DFT results

With r2SCAN shifted to the HSE06 gap, we obtain for orthorhombic dipotassium cyanurate (K2C3O3N3H) (Cmcm, orthorhombic) a static index of refraction (electronic only) of 1.68, an ε∞ of 2.82, a real part of the complex refractive index at 589 nm of 1.70, a birefringence in the long-wavelength limit of 0.318, a birefringence at a wavelength of 589 nm of 0.345 and a V-number of 38.
With r2SCAN shifted to the HSE06 gap, we obtain for trigonal BaNpMoO6 (P312, trigonal) a static index of refraction (electronic only) of 2.18, an ε∞ of 4.77, a real part of the complex refractive index at 589 nm of 2.47, a birefringence in the long-wavelength limit of 0.339, a birefringence at a wavelength of 589 nm of 0.690 and a direct absorption onset at α = 1 μm⁻¹ of 2.40 eV.
Calculations on Nd2MgTiO6 (P21/c) with r2SCAN shifted to the HSE06 gap yield a static index of refraction (electronic only) of 2.09, an ε∞ of 4.36, a real part of the complex refractive index at 589 nm of 2.13, a birefringence in the long-wavelength limit of 0.035, a birefringence at a wavelength of 589 nm of 0.038 and a V-number of 34.
Calculations on cubic SrCaAgSb (F-43m, cubic) with r2SCAN shifted to the HSE06 gap + SOC yield a static index of refraction (electronic only) of 7.34, an ε∞ of 53.9, a real part of the complex refractive index at 589 nm of 2.79, a direct absorption onset at α = 1 μm⁻¹ of 0.21 eV, a theoretical absorption onset relative to the band gap of 0.04 eV and a direct absorption onset at α = 10 μm⁻¹ of 0.46 eV.
With r2SCAN+rVV10 shifted to the HSE06 gap, we obtain for PdH2S4O14 (P21/c) a static index of refraction (electronic only) of 1.67, an ε∞ of 2.77, a real part of the complex refractive index at 589 nm of 1.69, a birefringence in the long-wavelength limit of 0.030, a birefringence at a wavelength of 589 nm of 0.029 and a V-number of 41.
Calculations on triclinic Fe3IBr7 (P1, triclinic) with r2SCAN+U+rVV10 shifted to the HSE06 gap yield a static index of refraction (electronic only) of 2.34, an ε∞ of 5.46, a real part of the complex refractive index at 589 nm of 2.88, a birefringence in the long-wavelength limit of 0.121, a birefringence at a wavelength of 589 nm of 0.374 and a direct absorption onset at α = 1 μm⁻¹ of 1.83 eV.
As measured, GeO2 (P42/mnm) has an electronic permittivity of 4.4 (along c). As measured, GeO2 (hexagonal, P3121) has a size of the birefringence of 0.04. As measured, GeO2 (quartz, P3121) has a refractive index of 1.735. With r2SCAN shifted to the HSE06 gap, we obtain for GeO2 (C2) a static index of refraction (electronic only) of 1.57, an ε∞ of 2.46, a real part of the complex refractive index at 589 nm of 1.59, a birefringence in the long-wavelength limit of 0.014, a birefringence at a wavelength of 589 nm of 0.014 and a V-number of 50.
Calculations on orthorhombic Sr2FeInO5 (Cmc2_1, orthorhombic) with r2SCAN+U shifted to the HSE06 gap yield a static index of refraction (electronic only) of 1.97, an ε∞ of 3.87, a real part of the complex refractive index at 589 nm of 2.02, a birefringence in the long-wavelength limit of 0.042, a birefringence at a wavelength of 589 nm of 0.044 and a V-number of 26.
With r2SCAN+rVV10 shifted to the HSE06 gap, we obtain for tetragonal ordered InBr0.2Cl0.8 (I4/m, tetragonal) a static index of refraction (electronic only) of 2.36, an ε∞ of 5.58, a real part of the complex refractive index at 589 nm of 2.64, a birefringence in the long-wavelength limit of 0.033, a birefringence at a wavelength of 589 nm of 0.106 and a direct absorption onset at α = 1 μm⁻¹ of 1.77 eV.
Calculations on cubic Sr2P7I (P2_13, cubic) with r2SCAN+rVV10 shifted to the HSE06 gap yield a static index of refraction (electronic only) of 2.72, an ε∞ of 7.42, a real part of the complex refractive index at 589 nm of 2.98, a V-number of 7.4, a direct absorption onset at α = 1 μm⁻¹ of 2.85 eV and a theoretical absorption onset relative to the band gap of 0.06 eV.
Calculations on trigonal SrMnF6 (P-31c, trigonal) with r2SCAN+U shifted to the HSE06 gap yield a static index of refraction (electronic only) of 1.55, an ε∞ of 2.42, a real part of the complex refractive index at 589 nm of 1.57, a birefringence in the long-wavelength limit of 0.008, a birefringence at a wavelength of 589 nm of 0.009 and a V-number of 41.
With r2SCAN shifted to the HSE06 gap, we obtain for tetragonal MgAu2F8 (I-4, tetragonal) a static index of refraction (electronic only) of 1.68, an ε∞ of 2.82, a real part of the complex refractive index at 589 nm of 1.71, a birefringence in the long-wavelength limit of 0.193, a birefringence at a wavelength of 589 nm of 0.211 and a V-number of 36.
With r2SCAN+U shifted to the HSE06 gap, we obtain for Cs2Ni3F8 (C2/m) a static index of refraction (electronic only) of 1.50, an ε∞ of 2.25, a real part of the complex refractive index at 589 nm of 1.51, a birefringence in the long-wavelength limit of 0.013, a birefringence at a wavelength of 589 nm of 0.014 and a V-number of 74.
With r2SCAN+rVV10 shifted to the HSE06 gap, we obtain for C12H14Br2N2O4Zn (P-1) a static index of refraction (electronic only) of 1.77, an ε∞ of 3.15, a real part of the complex refractive index at 589 nm of 1.82, a birefringence in the long-wavelength limit of 0.100, a birefringence at a wavelength of 589 nm of 0.113 and a V-number of 21.
With r2SCAN+rVV10 shifted to the HSE06 gap, we obtain for Ta3TeI4Br3 (P3m1) a static index of refraction (electronic only) of 2.75, an ε∞ of 7.54, a real part of the complex refractive index at 589 nm of 2.91, a birefringence in the long-wavelength limit of 0.323, a birefringence at a wavelength of 589 nm of 0.262 and a direct absorption onset at α = 1 μm⁻¹ of 1.45 eV.
With r2SCAN+rVV10 shifted to the HSE06 gap, we obtain for tetragonal ordered Hg0.5Cd0.5I2 (P-4m2, tetragonal) a static index of refraction (electronic only) of 2.20, an ε∞ of 4.84, a real part of the complex refractive index at 589 nm of 2.36, a birefringence in the long-wavelength limit of 0.048, a birefringence at a wavelength of 589 nm of 0.035 and a direct absorption onset at α = 1 μm⁻¹ of 2.52 eV.
With r2SCAN shifted to the HSE06 gap, we obtain for monoclinic strontium carbide (SrC2) (C2/m, monoclinic) a static index of refraction (electronic only) of 1.85, an ε∞ of 3.43, a real part of the complex refractive index at 589 nm of 1.90, a birefringence in the long-wavelength limit of 0.147, a birefringence at a wavelength of 589 nm of 0.167 and a V-number of 26.
With r2SCAN shifted to the HSE06 gap, we obtain for CsIO4 (Pnma) a static index of refraction (electronic only) of 1.69, an ε∞ of 2.86, a real part of the complex refractive index at 589 nm of 1.72, a birefringence in the long-wavelength limit of 0.002, a birefringence at a wavelength of 589 nm of 0.003 and a V-number of 35.
With r2SCAN shifted to the HSE06 gap, we obtain for trigonal Rb3Pm(BO3)2 (P-3m1, trigonal) a static index of refraction (electronic only) of 1.65, an ε∞ of 2.72, a real part of the complex refractive index at 589 nm of 1.67, a birefringence in the long-wavelength limit of 0.042, a birefringence at a wavelength of 589 nm of 0.045 and a V-number of 53.
Calculations on tetragonal K2MgSnSe4 (I-42m, tetragonal) with r2SCAN+rVV10 shifted to the HSE06 gap yield a static index of refraction (electronic only) of 2.28, an ε∞ of 5.20, a real part of the complex refractive index at 589 nm of 2.43, a birefringence in the long-wavelength limit of 0.165, a birefringence at a wavelength of 589 nm of 0.198 and a V-number of 10.
Calculations on tetragonal Fr2IrF6 (I4/mmm, tetragonal) with r2SCAN shifted to the HSE06 gap yield a static index of refraction (electronic only) of 1.57, an ε∞ of 2.46, a real part of the complex refractive index at 589 nm of 1.59, a birefringence in the long-wavelength limit of 0.023, a birefringence at a wavelength of 589 nm of 0.024 and a direct absorption onset at α = 1 μm⁻¹ of 5.73 eV.
With r2SCAN+rVV10 shifted to the HSE06 gap, we obtain for CsRb3Ag2Bi2 (Pm) a static index of refraction (electronic only) of 2.75, an ε∞ of 7.56, a real part of the complex refractive index at 589 nm of 3.94, a birefringence in the long-wavelength limit of 0.489, a birefringence at a wavelength of 589 nm of 1.136 and a direct absorption onset at α = 1 μm⁻¹ of 1.82 eV.
With r2SCAN+rVV10 shifted to the HSE06 gap, we obtain for C7H10NO6P (P-1) a static index of refraction (electronic only) of 1.70, an ε∞ of 2.88, a real part of the complex refractive index at 589 nm of 1.73, a birefringence in the long-wavelength limit of 0.307, a birefringence at a wavelength of 589 nm of 0.346 and a V-number of 27.
With r2SCAN+U shifted to the HSE06 gap, we obtain for orthorhombic CrMoO4 (Cmmm, orthorhombic) a static index of refraction (electronic only) of 2.60, an ε∞ of 6.77, a real part of the complex refractive index at 589 nm of 2.83, a birefringence in the long-wavelength limit of 0.378, a birefringence at a wavelength of 589 nm of 0.560 and a direct absorption onset at α = 1 μm⁻¹ of 1.61 eV.